Compound; Space group; System; measured; Theory; Remark; Result
Cr3Si; Pm-3n; +1% biaxial strain in the (001) plane; -; WC; -; electronic DOS in a window of about ±0.2 eV centered on the Fermi energy 0.695 states/eV per atom
TaW2 intermetallic; P63/mmc; -; -; PBEsol; -; "elastic stiffness constant C33 362.8 GPa; elastic stiffness constant C44 65.67 GPa; polycrystalline Poisson's ratio ν (Hill average) 0.363; polycrystalline longitudinal sound velocity 4.609 km/s; transverse acoustic velocity v_T in polycrystalline form 2.139 km/s; θ_D^el 278.6 K"
weberite-type La3NbO7; Pnma; -; Poisson's ratio = 0.267 (polycrystal, 97.3% dense, ultrasonic pulse-echo); HSE06; -; "computed lowest direct band-gap energy E_dir 4.615 eV; shear modulus (VRH average) 63.00 GPa; Young's modulus (Voigt–Reuss–Hill average) 159.8 GPa; polycrystalline Poisson's ratio ν (Hill average) 0.268; polycrystalline longitudinal sound velocity 5.660 km/s; transverse acoustic velocity v_T in polycrystalline form 3.185 km/s"
TiTa4Fe5; P4/mmm; +2.4% biaxial strain in the (001) plane, other dimensions held; -; r2SCAN; doubtful; magnetic moment 0.41 μB/atom
barium yttrium lithium selenide (BaYLiSe3); P21/m; -; -; LAK; doubtful; m_h* (harmonic average over directions) 0.899 m₀
HfAg3 intermetallic; Pm-3m; -; -; r2SCAN; -; "electronic DOS in a window of about ±0.2 eV centered on the Fermi energy 1.055 states/eV per atom; mean magnitude of the group velocity on the Fermi surface 3.625 10⁵ m/s"
C10H14O4Pt; P-1; -1% (001) biaxial strain; -; HSE06; doubtful; m_h* (harmonic average over directions) 1.795 m₀
C4H12Br4CuN2; C2/c; P = 6 GPa; -; SevenNet-0+D3(BJ) (machine-learned potential); "doubtful: it relaxed to a cell whose proportions differ from the given one's by over 8%; without LO-TO splitting"; top zone-centre optical mode 3081 cm-1
sodium calcium iridium hydride (NaCaIrH6); P4/nmm; -; -; optB88-vdW; -; mean atomic volume 10.6 A^3/atom
rubidium lithium gold hydride (Rb2LiAuH6); I4/mmm; -; -; r2SCAN; -; θ_D^el 223.6 K
strontium hafnium platinum oxide (Sr2HfPtO6); Fm-3m; P = 10 GPa; -; MACE-MPA-0 (machine-learned potential); -; mean atomic volume 12.7 A^3/atom
PtAg3; I4/mmm; -; -; HSE12+SOC; -; computed electronic band gap 0.00 eV
lutetium monotelluride (LuTe); P-6m2; -; LuTe (Fm-3m): volume = 26.48 Å³/atom (diffraction); LDA; -; mean atomic volume 25.7 A^3/atom
Ti4CuNi intermetallic; P4/mmm; P = 4 GPa; -; r2SCAN+rVV10; -; mean atomic volume 14.3 A^3/atom
scandium(III) oxide (Sc2O3); Pbca; +1.2% (100) biaxial strain; unstrained Sc2O3 (bixbyite, Ia-3): band gap = 6.3 eV; r2SCAN+D3(BJ); -; computed lowest direct band-gap energy E_dir 4.500 eV
cobalt nickel silicide (CoNiSi4); Pmmn; -; -; LAK; -; electronic DOS in a window of about ±0.4 eV centered on the Fermi energy 0.175 states/eV per atom
sodium indium gallium selenide (Na2InGaSe4); Amm2; -; -; WC; -; electron effective mass m* 0.16 m₀
iron magnesium germanide (FeMg6Ge2); P-62m; -; -; optPBE-vdW; -; mean atomic volume 19.0 A^3/atom
thiourea (CH4N2S); P21212; P = 0.5 GPa; -; HSE06+D3; -; mean atomic volume 10.4 A^3/atom
C4H12Si; Pnma; P = 2 GPa; -; PBEsol+D3(BJ); -; computed lowest direct band-gap energy E_dir 6.187 eV
tungsten vanadium selenide (W3VSe8); P-6m2; ε_biax = +1.6% in the (10-10) plane, all other strains zero; -; rev-vdW-DF2; -; "avg. NN distance r_NN 2.533 Å; shortest V–X distance (X in the first shell) 2.493 Å; longest V bond length in the first coordination shell 2.503 Å"
Mn3Co4Al; Cmmm; +1.5% biaxial strain in the (001) plane; -; PBEsol; -; magnetic moment 1.51 μB/atom
titanium manganese telluride (TiMnTe4); C2/m; -0.8% (100) biaxial strain; -; rev-vdW-DF2; -; "electronic DOS in a window of about ±0.2 eV centered on the Fermi energy 0.634 states/eV per atom; near-E_F spin polarization -3.93 %; maximum spin magnetic moment on a single atom 2.838 Bohr magnetons; energy relative to the unstrained structure 0.454 meV/atom; average in-plane normal stress (+ tensile, − compressive) -0.422 GPa"
Sc4Ru2NiGa intermetallic; R-3m; -; -; PBEsol; -; electronic DOS in a window of about ±0.2 eV centered on the Fermi energy 0.505 states/eV per atom